First-principles data

[r2SCAN] ordered Sc0.4In0.2Al0.4N [I4mm]: calculated VBM–CBM gap = 1.06 eV
[PBEsol] SrAu2In5 [C2/m]: ΔH_f = -0.37 eV per atom
[r2SCAN] thortveitite-type Sc2Si2O7, (100)-plane biaxial strain: -1.5%: energy relative to the unstrained structure = 4.274 meV/atom, average in-plane normal stress (+ tensile, − compressive) = -3.991 GPa
[MS1] WIn2BiO8 [Cmmm]: ΔH_f = -1.61 eV per atom
[SCAN+rVV10] ordered Cs0.5Rb0.5F [P4/mmm]: electron effective mass = 0.52 mₑ
[PBEsol] ordered ScGe0.5Sn0.5O3 [R3]: ΔH_f = -2.44 eV per atom
[LDA] Pd4Ni [I4/mmm], +2% [110] uniaxial strain, lateral dimensions fixed: magnetization M = 0.38 μB/atom
[optB88-vdW] trigonal Se [P3121] (remark: doubtful: it relaxed to a cell whose proportions differ from the given one's by over 8%; without LO-TO splitting): highest optical phonon frequency at Γ = 199 cm-1 [experiment: highest zone-centre phonon 233 cm⁻¹ (trigonal, vibrational spectroscopy)]
[HSE06] SrNbNO2 [P4mm], [100]–[001] shear strain: +1.5%: calculated VBM–CBM gap = 3.00 eV [experiment: unstrained SrNbNO2 (alloy, I4/mcm): band gap 1.9 eV (optical absorption edge)]
[LDA] Zr2CoNi [P21/m], pressure: 8 GPa: density of states within about 0.2 eV of the Fermi energy = 0.784 states/eV per atom
[PET-OMAD-S (machine-learned potential)] Ca2CdSi [Fm-3m]: bulk modulus K = 42 GPa
[r2SCAN] Cs2NaTaTe4 [I-42m]: atomic volume = 42.4 Å³/atom
[PET-OMat-S (machine-learned potential)] NaICl2 [P63/mmc]: atomic volume = 34.1 Å³/atom
[HSE06] half-Heusler HfIrSb: electron effective mass = 0.30 mₑ
[HISS] Ge9C [R3m], fixed Si9C cell: density of states within about 0.2 eV of the Fermi energy = 0.029 states/eV per atom
[LDA] Sc3RhAl3Sn2 [P-62m]: atomic volume = 18.7 Å³/atom
[WC] D022 TaPd3, (001)-plane biaxial strain: +3%: atomic volume = 15.5 Å³/atom [experiment: unstrained TaPd3 (I4/mmm): volume 15.01 Å³/atom (diffraction)]
[r2SCAN] VMo3 [Fm-3m], fixed NbMo3 cell: resistivity ρ at 300 K = 6.4 μΩ-cm
[PBEsol] CaCdOSe [P63mc]: calculated lowest direct bandgap = 1.082 eV
[PET-OMAD-S (machine-learned potential)] α-OsP4: isotropic shear modulus μ (Hill approximation) = 101.2 GPa, Hill Young's modulus E_H = 251.2 GPa, polycrystalline Poisson's ratio ν (Hill average) = 0.241, polycrystalline longitudinal sound velocity = 6.590 km s⁻¹, S-wave velocity of the polycrystalline material = 3.849 km s⁻¹, Debye characteristic temperature from elastic data = 512.2 K
[rev-vdW-DF2] BaMgSbF [P4/nmm]: ΔH_f = -2.00 eV per atom
[optB88-vdW] F [P21/c]: atomic volume = 13.3 Å³/atom
[HSEsol] rhombohedral KNbO3: calculated VBM–CBM gap = 3.61 eV
[r2SCAN] AgGa3As2Se2 [P-4m2], (110)-plane biaxial strain: +2.4%: calculated lowest direct bandgap = 0.298 eV
[r2SCAN] LiRh2NiC [P4/mmm]: ΔH_f = -0.09 eV per atom
[r2SCAN] NaAg3TiS4 [P-43m]: length of lattice vector a = 6.023 Å, D_calc = 3.972 g/cm^3, ⟨d_NN⟩ = 2.452 Å
[HSE06] LiZrSe2 [P-3m1]: calculated VBM–CBM gap = 0.00 eV
[rev-vdW-DF2] ordered AlTe0.5Se0.5 [R3m] (remark: doubtful): electron effective mass = 0.42 mₑ
[evGW@r2SCAN] Ba2InO3F [P4/nmm], +2% biaxial (001) strain at constant perpendicular cell length: calculated lowest direct bandgap = 4.771 eV
[r2SCAN] CsAuC2 [P4/mmm]: calculated lowest direct bandgap = 2.065 eV
[PBEsol] Sr2SH2 [I4/mmm]: elastic modulus C33 = 91.26 GPa, elastic modulus C44 = 15.00 GPa, polycrystalline Poisson's ratio ν (Hill average) = 0.286, polycrystalline longitudinal sound velocity = 4.568 km s⁻¹, S-wave velocity of the polycrystalline material = 2.502 km s⁻¹, Debye characteristic temperature from elastic data = 314.9 K
[HSE06] ordered Ga0.2Al0.8P0.8As0.2 [R3m]: calculated VBM–CBM gap = 2.05 eV